Calculated properties

Within RPBE, RbF (Pm-3m) is found to have a computed smallest direct gap of 5.645 eV. In experiments on RbF (NaCl structure, Fm-3m), the band gap is 10.3 eV.
Pb₂ZrTiO₆ (PZT 50/50) (P4/mmm, #123) was studied in HSE, where its computed band gap equals 2.9 eV.
NbTi2SnO8 (Imm2) was studied in GGA-PBEsol, where its net magnetic moment equals 0.0 μB/atom.
Within GGA-PBEsol, L12 Pt₃Zn is found to have a volume of 15 Å³/atom. Experiment gives it a volume of 14.75 Å³/atom (diffraction).
MgSnZn₂O₄ (Cm, #8) (uniaxial [001] strain of +4.5%) was studied in HSE06@PBE, where its computed band gap equals 1.9 eV.
Hf₃Ti₃C₄ (P3m1, #156) was studied in r²SCAN (remark: doubtful), where its density of states within about 0.2 eV of the Fermi level equals 0.278 states/eV per atom.
Within r²SCAN+rVV10, SnGeO₂ (P4mm, #99) is found to have an energy relative to the P4/nmm order of 4.369 meV/atom.
Cd₃Hg₃S₄Se₂ (Cm, #8) (uniaxial [100] strain of -1.6%) was studied in GGA-PBEsol, where its energy relative to the unstrained cell equals 0.944 meV/atom and its uniaxial stress, positive in tension equals -0.704 GPa.
Within GFN1-xTB (tight binding), β-silicon nitride (uniaxial [11̄00] strain of -3%) is found to have a hole mass (harmonic mean over directions) of 1.628 m_e, an energy relative to the unstrained cell of 7.255 meV/atom and a uniaxial stress, positive in tension of -6.671 GPa.
HfTiSi₄ (Amm2, #38) was studied in DFT-LDA, where its density of states within about 0.2 eV of the Fermi level equals 0.225 states/eV per atom.
Within GGA-PBE, cubic LaAlO3 (Pm-3m) is found to have a computed band gap of 3.6 eV. When LaAlO3 (R-3c) is measured, the band gap is 5.6 eV (single crystal, optical measurement).
Within WC, CuSbOSe (R3m) (remark: doubtful) is found to have a mean electron effective mass of 0.53 m_e.
Within GGA-PBE, Hf₂CrMoN₄ (P4mm, #99) (remark: not the ground state) is found to have a formation energy of -1.0 eV/atom.
Within GGA-PBE, Ni6SbS2 (I4mm) is found to have a density of states within about 0.2 eV of the Fermi level of 0.906 states/eV per atom.
Within DFT-LDA, Cu₂Mn₂AsSb (P4mm, #99) (remark: not the ground state) is found to have a density of states within about 0.2 eV of the Fermi level of 0.584 states/eV per atom, a spin polarisation near the Fermi level of -40.14 % and a largest spin moment on one atom of 3.919 μB.
Within SevenNet-0 (machine-learned potential), δ-TaNi₃ (uniaxial [001] strain of +0.5%) is found to have a volume of 12 Å³/atom. Experimentally, unstrained TaNi3 (Pmmn) has a volume of 12.34 Å³/atom (diffraction).